| compound | symmetry | case | experiment | theory | result |
|---|---|---|---|---|---|
| WMoS2Se2 | P3m1 | - | WMoS2Se2 (alloy, P63/mmc): optical gap = 1.74 eV (nanostructure, UV-Vis absorbance) | PBE+D3(BJ) | theoretical band gap 0.6 eV |
| InGa5P6 | P3m1 | [1-100]–[11-20] shear strain: +5.4% | - | DFT-r2SCAN | mean electron effective mass 0.37 electron masses |
| VPtSe2Te2 | P2/m | fixed WPtSe2Te2 cell | - | rev-vdW-DF2 | density of states within about 0.2 eV of the Fermi level 0.534 states/eV per atom; spin polarisation near the Fermi level 40.01 %; largest spin moment on one atom 1.499 μB |
| TiSiO4 | Cmmm | +0.5% biaxial strain parallel to (010) | - | DFT-PBE | lattice constant a 6.326 Å; lattice constant b 6.354 Å; lattice constant c 2.816 Å; density 4.106 g/cm³; mean distance to the nearest neighbour 1.847 Å; shortest distance from Ti to its first shell of neighbours 1.932 Å |
| YGdO3 | P3m1 | uniaxial [1-100] strain of -2% | - | PET-OMat-S+D3(BJ) (machine-learned potential) | energy relative to the unstrained cell 1.499 meV/atom; uniaxial stress, positive in tension -1.845 GPa |
| Ge2V2Te5 | P-3m1 | P-3m1 site ordering, fraction of unlike pairs = 0% | - | DFT-PBEsol | largest spin moment on one atom 2.422 μB |
| Sc3Y2AlN6 | Cm | - | - | DFT-PBEsol | volume 12 Å³ per atom |
| InGaAsSb | R3m | +2.4% biaxial strain parallel to (0001) | - | MACE-MPA-0 (machine-learned potential) | energy relative to the unstrained cell 9.860 meV/atom; mean in-plane stress, positive in tension 2.167 GPa |
| ZrVSiGe | Pmm2 | -2.4% biaxial strain parallel to (001) | - | vdW-DF-cx | theoretical band gap 0.0 eV |
| AlTiO3 | P3m1 | - | - | PBE+D3(BJ) | lowest optical phonon at the zone centre (negative if imaginary) 118.9 cm⁻¹ |
| NaMnRuO4 | P4322 | - | - | DFT-r2SCAN | largest spin moment on one atom 4.470 μB |
| Ru5Rh | P-3m1 | +1.2% biaxial strain in the (0001) plane | - | DFT-PBEsol | density of states within about 0.4 eV of the Fermi level 0.948 states/eV per atom |